Computed values

HSE06+D3 predicts that ZrSSe (No. 11) (-1.5% biaxial strain in the (100) plane) (remark: without LO-TO splitting) has a highest phonon wavenumber at q = 0 (without LO–TO splitting) of 330 cm-1.

HSE predicts that LuTaS4 (No. 15) (+1.5% uniaxial strain along [001]) has a volume per atom of 21.2 Å^3/atom.

GGA-PBEsol gives AgF (No. 194) (-2.4% biaxial strain in the (0001) plane) a N(E) within ~0.2 eV of EF of 0.284 states/eV per atom, a mean Fermi velocity ⟨vF⟩ of 1.396 10⁵ m/s, a strain energy Es of 3.503 meV/atom and an average in-plane stress (tensile positive) of -1.888 GPa.

SG4 predicts that ZrRhNiCu (Pmmm) (remark: without LO-TO splitting) has a highest phonon wavenumber at q = 0 (without LO–TO splitting) of 245 cm-1.

HSE predicts that YRuGa5 (No. 123) has a B0 of 96 GPa.

optB86b-vdW predicts that Au (No. 225) (+0.75% uniaxial strain along [111]) has a N(E) within ~0.2 eV of EF of 0.288 states/eV per atom, a mean Fermi velocity ⟨vF⟩ of 13.37 10⁵ m/s, an intraband plasma frequency ωp (isotropic average) of 8.871 eV, a ħω_p,ab of 8.888 eV, an intraband plasma frequency ωp (E ∥ c) of 8.838 eV and a mean ρ0 × λ over crystal directions of 8.493 10⁻¹⁶ Ω m². In experiments on unstrained Au (Fm-3m), the plasma energy is 9.03 eV (Drude fit by eye to infrared optical constants), the plasma energy is 9.03 eV (by Drude fit to optical constants) and the plasma energy is 9 eV (approximate, Drude plasma energy).

r²SCAN predicts that Rb2CaCl2I2 (No. 139) (at 6 GPa) has a volume per atom of 31.2 Å^3/atom.

QSGW gives zinc-blende AlN (+1.5% uniaxial strain along [111]) a calculated minimum direct band gap of 6.650 eV. In the lab, AlN (F-43m) shows a smallest direct gap of 5.93 eV (film, spectroscopic ellipsometry).

r²SCAN gives Al2NP (No. 156) a mass per unit volume of 2.737 g cm⁻³, a nearest-neighbor distance averaged over all atoms of 2.040 Å, a lattice parameter a of 3.485 Å, a lattice parameter c of 11.42 Å and an average distance from the Al site to its first coordination shell of 2.124 Å.

GGA-PBEsol predicts that ordered Ba0.5Ca2.5SiO (No. 44) has a polycrystalline transverse sound velocity of 3.029 km s⁻¹ and a θD from elastic constants of 358.8 K.

HSE predicts that MnP-type PdSi (-2% biaxial strain in the (001) plane) has a minimum optical phonon frequency ω_min at the Γ point (imaginary modes negative) of 98.45 cm-1.

HSEsol predicts that LaAgIn5 (No. 123) has a calculated band gap Eg of 0.00 eV.